{"formula": "In3GaAlN5", "sg": "R3m", "case": "+1.5% biaxial strain in the (10-10) plane", "xc": "r²SCAN", "lowest q = 0 optical phonon frequency ν_opt (minus sign if imaginary) [cm^-1]": 58.45}
{"formula": "BiNO₂F₆", "sg": "Cmmm, no. 65", "case": "at 3 GPa", "xc": "HSEsol", "calculated E_g [eV]": 5.1}
{"formula": "OII-hafnium oxide", "case": "biaxially strained by +2.4% in the (001) plane", "xc": "r²SCAN", "remark": "without LO-TO splitting", "highest optical phonon frequency at Γ [cm^-1]": 697, "measured": "unstrained HfO2 (P21/c): highest zone-centre phonon 773 cm⁻¹ (Raman scattering)"}
{"formula": "NiPt₃Fe₂", "sg": "C2/m, no. 12", "xc": "N12", "formation enthalpy [eV atom⁻¹]": -0.2}
{"formula": "Al₄Pt₂Co", "sg": "R3̄m, no. 166", "case": "biaxially strained by +2.4% in the (0001) plane", "xc": "HSE", "density of states N(E) averaged over approximately E_F ± 0.2 eV [states/eV per atom]": 0.140, "energy relative to the unstrained structure [meV atom⁻¹]": 16.53, "mean in-plane stress (negative in compression) [GPa]": 7.429}
{"formula": "Ga6BAs7", "sg": "R3m", "xc": "PET-MAD-S 1.6 (machine-learned potential)", "elastic modulus C44 [GPa]": 40.47, "ν_VRH": 0.235, "Vickers hardness predicted by an empirical model [GPa]": 6.709, "longitudinal sound speed in the polycrystalline material [km/s]": 4.934, "polycrystalline transverse sound velocity [km/s]": 2.902, "Debye temperature derived from elastic moduli [K]": 344.7}
{"formula": "ScSi2NbO8", "sg": "I-4m2", "xc": "GGA-PBEsol", "static dielectric constant ε_0": 15}
{"formula": "TiW₂Ta", "sg": "Imm2, no. 44", "xc": "AM05", "density of states N(E) averaged over approximately E_F ± 0.2 eV [states/eV per atom]": 0.890, "⟨v_F⟩ [10⁵ m/s]": 4.328}
{"formula": "ReRbCl₆", "sg": "R3̄, no. 148", "case": "biaxially strained by +1% in the (101̄0) plane", "xc": "optB88-vdW", "density of states N(E) averaged over approximately E_F ± 0.2 eV [states/eV per atom]": 0.610, "spin polarization ratio near the Fermi energy [%]": 99.99, "maximum spin magnetic moment on a single atom [μB]": 1.537}
{"formula": "CuRuY", "sg": "Imma, no. 74", "case": "biaxially strained by +1% in the (001) plane", "xc": "r²SCAN", "remark": "without LO-TO splitting", "highest optical phonon frequency at Γ [cm^-1]": 248}
{"formula": "magnesium molybdate", "sg": "C2/c, no. 15", "xc": "r²SCAN+D3(BJ)-ATM", "formation enthalpy [eV atom⁻¹]": -2.4, "measured": "MgMoO4 (C2/m): formation enthalpy -1400 kJ/mol (298 K, Kubaschewski's thermochemical tables)"}
{"formula": "Al2AsSb", "sg": "R3m", "case": "+0.5% uniaxial strain along [11-20]", "xc": "r²SCAN", "calculated minimum direct energy gap [eV]": 0.851}
{"formula": "Ti5Ru", "sg": "Cmmm", "xc": "SG4", "mean atomic volume [A^3/atom]": 16}
{"formula": "Au₂HPS₄", "sg": "P1, no. 1", "case": "biaxially strained by +3% in the (001) plane", "xc": "r²SCAN+D3(BJ)", "remark": "without LO-TO splitting", "highest optical phonon frequency at Γ [cm^-1]": 2588}
{"formula": "Zr₃HfSc", "sg": "Cm, no. 8", "xc": "HSE", "calculated E_g [eV]": 0.0}
{"formula": "BaAg2S2", "sg": "I4/mmm", "xc": "GGA-PBEsol", "G_H [GPa]": 25.34, "Young's modulus (Voigt–Reuss–Hill average) [GPa]": 67.33, "elastic modulus C11 [GPa]": 112.4, "elastic modulus C12 [GPa]": 41.45, "elastic modulus C13 [GPa]": 45.02}
{"formula": "KCsBr₂", "sg": "Fm3̄m, no. 225", "case": "with the lattice vectors of RbKBr₂", "xc": "LAK", "calculated minimum direct energy gap [eV]": 5.515}
{"formula": "Sn₂CaSe₃", "sg": "Immm, no. 71", "xc": "r²SCAN+D3(BJ)", "direction-averaged hole mass m_h (harmonic mean) [m_0]": 0.143}
{"formula": "Cu3Sc3SiSe8", "sg": "P-4", "xc": "GGA-PBEsol", "lowest q = 0 optical phonon frequency ν_opt (minus sign if imaginary) [cm^-1]": 26.95}
{"formula": "ZrTa₅CN₂", "sg": "P3m1, no. 156", "xc": "SCAN", "mean atomic volume [A^3/atom]": 14}
{"formula": "SiC", "sg": "P-6m2", "case": "at 4 GPa", "xc": "HSE", "calculated minimum direct energy gap [eV]": 2.623, "measured": "SiC (3C, F-43m) at ambient pressure: smallest direct gap 6.0 eV (298 K)"}
{"formula": "AcLu3O4Se2", "sg": "Cm", "xc": "r²SCAN+D3(BJ)", "remark": "doubtful: it includes the strain energy of another functional's geometry", "formation enthalpy [eV atom⁻¹]": -3.3}
{"formula": "B19 AuCd", "sg": "Pmma, no. 51", "xc": "vdW-DF3-opt1", "density of states N(E) averaged over approximately E_F ± 0.2 eV [states/eV per atom]": 0.292, "⟨v_F⟩ [10⁵ m/s]": 12.44}
{"formula": "Ag₄LuLa₃O₄", "sg": "I4mm, no. 107", "xc": "optPBE-vdW", "density of states N(E) averaged over approximately E_F ± 0.4 eV [states/eV per atom]": 0.226}
{"formula": "Sn₂CdPbSe₄", "sg": "Pmmm, no. 47", "xc": "GGA-PBEsol", "mean atomic volume [A^3/atom]": 26}
{"formula": "Pd₃Sc₂Ca", "sg": "P4/mmm, no. 123", "xc": "HSE", "remark": "without LO-TO splitting", "highest optical phonon frequency at Γ [cm^-1]": 229}
{"formula": "CdBeSi₂As₄", "sg": "I4̄, no. 82", "xc": "r²SCAN", "conduction-band effective mass [m_0]": 0.26}
{"formula": "In₂Au₃Sc₂", "sg": "R3̄m, no. 166", "xc": "GGA-PBEsol", "remark": "without LO-TO splitting", "highest optical phonon frequency at Γ [cm^-1]": 223}
{"formula": "Z-phase CrNbN", "case": "uniaxial strain ∥ [001]: +2%", "xc": "r²SCAN", "calculated E_g [eV]": 0.0}
{"formula": "Ti₂CdC", "sg": "R3m, no. 160", "xc": "HSE12", "remark": "without LO-TO splitting", "highest optical phonon frequency at Γ [cm^-1]": 660}
{"formula": "PbB₂ZrSO₅", "sg": "P1, no. 1", "xc": "r²SCAN", "calculated density [g/cm^3]": 5.109, "⟨d_NN⟩ [Å]": 1.596, "lattice parameter a [Å]": 5.154, "b [Å]": 5.298, "c lattice constant [Å]": 6.293, "mean nearest-neighbour distance of O [Å]": 1.368}
{"formula": "In₄Cu₂Ni", "sg": "R3̄m, no. 166", "xc": "r²SCAN", "lattice parameter a [Å]": 4.225, "c lattice constant [Å]": 26.12, "calculated density [g/cm^3]": 7.959, "⟨d_NN⟩ [Å]": 2.559, "shortest Cu–neighbor distance in the first coordination shell [Å]": 2.417, "largest Cu–ligand distance in the first coordination shell [Å]": 2.844}